Simulation summary

tetragonal VPd2Au [P4/mmm, No. 123] by HISS → volume 15.0 A^3/atom
orthorhombic MgCd2ZnTe4 [Pmm2, No. 25] by GGA-PBEsol (remark: without LO-TO splitting) → highest-frequency Γ mode without LO–TO splitting 251 cm-1
cubic CsVCl6 [F-43m, No. 216] by PET-OMat-S (machine-learned potential) → G_VRH 1.28 GPa, VRH-averaged elastic modulus E 3.51 GPa, elastic constant C11 5.69 GPa, elastic constant C12 4.11 GPa, elastic constant C44 1.76 GPa, Poisson's ratio νH in the Hill approximation 0.374
rhombohedral Mg2ScSbO6 [R3, No. 146] by WC (remark: doubtful: it includes the strain energy of another functional's geometry) → enthalpy of formation -2.54 eV/atom
trigonal NiGe4 [P3_121, No. 152] by GGA-PBEsol → enthalpy of formation -0.06 eV/atom
trigonal TiMo2Si2C5 [P3m1, No. 156] by RPA@r²SCAN → enthalpy of formation 0.15 eV/atom
trigonal Cs2CeI6 [P-3m1, No. 164] by GGA-PBEsol (remark: without LO-TO splitting) → highest-frequency Γ mode without LO–TO splitting 166 cm-1
hexagonal Rh3Ir [P6_3/mmc, No. 194] by r²SCAN → density of electronic states g(E) within roughly 0.2 eV on either side of the Fermi level 1.447 states/eV per atom
SrCuSeF [P4/nmm], -1.5% biaxial strain in the (001) plane by RS-DDH → theoretical band gap Eg 2.67 eV; vs experiment: SrCuSeF (P4/nmm): optical gap 2.8 eV (at an unstated temperature, by optical transmission, on a film)
monoclinic Lu6TeSSe [Cm, No. 8] by PET-OMat-S (machine-learned potential) → K0 50 GPa
trigonal NaLi2AcP2 [P-3m1, No. 164], +1.6% [0001] uniaxial strain, lateral dimensions fixed by HSE12 → theoretical band gap Eg 1.68 eV
orthorhombic PdNi3 [Imm2, No. 44], without spin polarization by DFT-LDA → density of electronic states g(E) within roughly 0.4 eV on either side of the Fermi level 2.447 states/eV per atom